We ran DFT (LDA) on BaCdCu2Zn (space group I-4m2) (in the unit cell of BaCdAu2Zn) and found that its density of states within about 0.2 eV of the Fermi level is 0.465 states/eV per atom. We ran MACE-MPA-0+D3(BJ) (machine-learned potential) on Bi2Br4ICl (space group Cm) and found that its volume is 36.9 Å³ per atom. When hexagonal close-packed aluminum is calculated with DFT (r2SCAN), the density of states within about 0.4 eV of the Fermi level is 0.380 states/eV per atom, the Drude plasma energy (mean over directions) is 12.70 eV, the Drude plasma energy (in the basal plane) is 12.32 eV, the Drude plasma energy (along c) is 13.43 eV, the resistivity times mean free path, ρλ (mean over directions) is 4.989 10⁻¹⁶ Ω m² and the resistivity times mean free path, ρλ (in the basal plane) is 5.267 10⁻¹⁶ Ω m². When Al (Fm-3m) is measured, the plasma energy is 14.98 eV and the product of resistivity and mean free path is 7.6 10⁻¹⁶ Ω m² (single crystal, by Fuchs' model, residual resistivity against thickness). When Al (fcc, Fm-3m) is measured, the plasma energy is 14.75 eV (optical). When HfZr2TiN4 (space group P-6m2) is calculated with vdW-DF3-opt2, the density of states within about 0.2 eV of the Fermi level is 0.296 states/eV per atom. When LaAg3Si (space group Cm) (in the unit cell of LaAg3Ga) is calculated with DFT (PBEsol), the mean distance to the nearest neighbour is 2.644 Å and the mean distance from the Si site to its 5 nearest neighbours is 2.659 Å. We ran MACE-MPA-0 (machine-learned potential) on CdBiAs (space group P3m1) and found that its highest zone-centre vibration of the computed cell is 122.9 cm⁻¹. When MgCdZn2Se4 (space group Amm2) is calculated with r2SCANh, the theoretical band gap is 2.34 eV. When LuCuSe2 (space group Pnma) is calculated with DFT (r2SCAN), the energy of formation is -1.36 eV per atom.